{"formula": "LaCu3S3", "sg": "R-3, no. 148", "xc": "hybrid DFT (HSE06)", "calculated maximum bandgap in the neighbourhood of the Fermi energy [eV]": 2.203, "calculated highest occupied to lowest unoccupied eigenvalue gap [eV]": 2.203}
{"formula": "BaAg2SiSTe3", "sg": "P1, no. 1", "case": "bismuth substituting for tellurium (Bi_Te) (site 3 of 3), 16.7% Bi", "xc": "hybrid DFT (HSE06)", "remark": "doubtful: a hybrid seldom loses a moment, so this one has probably kept a false state from its start", "calculated maximum bandgap in the neighbourhood of the Fermi energy [eV]": 0.548, "calculated highest occupied to lowest unoccupied eigenvalue gap [eV]": 0.000, "total spin moment ms of the cell [Bohr magnetons]": 0.000, "highest spin magnetic moment among all atomic sites [Bohr magnetons]": 0.000}
{"formula": "Ca2Ru3O8", "sg": "P1, no. 1", "case": "nitrogen substituting for oxygen (N_O) (site 7 of 8), 1 in 16", "xc": "hybrid DFT (HSE06)", "remark": "doubtful", "calculated maximum bandgap in the neighbourhood of the Fermi energy [eV]": 1.607, "calculated highest occupied to lowest unoccupied eigenvalue gap [eV]": 1.607, "total spin moment ms of the cell [Bohr magnetons]": 3, "highest spin magnetic moment among all atomic sites [Bohr magnetons]": 1.507}
{"formula": "Cs2IrOCl5", "sg": "Cmcm", "case": "F substituting for O, 1 in 4", "xc": "r2SCAN+rVV10", "calculated maximum bandgap in the neighbourhood of the Fermi energy [eV]": 0.789, "calculated highest occupied to lowest unoccupied eigenvalue gap [eV]": 0.439}
{"formula": "BaVS2O8", "sg": "R-3, no. 148", "case": "tungsten substituting for vanadium (W_V), 1 in 4", "xc": "hybrid DFT (HSE06)", "remark": "doubtful", "calculated maximum bandgap in the neighbourhood of the Fermi energy [eV]": 1.758}
{"formula": "CuAlTe2", "sg": "I-42d", "case": "Mn substituting for Cu, 1 in 8", "experimental value": "undoped CuAlTe2 (chalcopyrite, I-42d): band gap = 2.06 eV (300 K)", "xc": "DSH", "calculated maximum bandgap in the neighbourhood of the Fermi energy [eV]": 1.981, "calculated highest occupied to lowest unoccupied eigenvalue gap [eV]": 0.000, "total spin moment ms of the cell [Bohr magnetons]": 4, "highest spin magnetic moment among all atomic sites [Bohr magnetons]": 4.580}
{"formula": "α-plumbous oxide", "sg": "P4/nmm, no. 129", "case": "nickel substituting for lead (Ni_Pb), 1 in 16", "experimental value": "undoped PbO (P4/nmm): band gap = 1.94 eV (300 K, optical absorption)", "xc": "r2SCAN+rVV10", "calculated maximum bandgap in the neighbourhood of the Fermi energy [eV]": 1.284, "calculated highest occupied to lowest unoccupied eigenvalue gap [eV]": 1.284}
{"formula": "Hf2SnGeO8", "sg": "P2/m, no. 10", "case": "neutral missing oxygen atom (v_O) (next to 1 Ge and 2 Hf), 24-atom cell", "xc": "DFT (r2SCAN)", "calculated maximum bandgap in the neighbourhood of the Fermi energy [eV]": 1.874, "calculated highest occupied to lowest unoccupied eigenvalue gap [eV]": 1.874}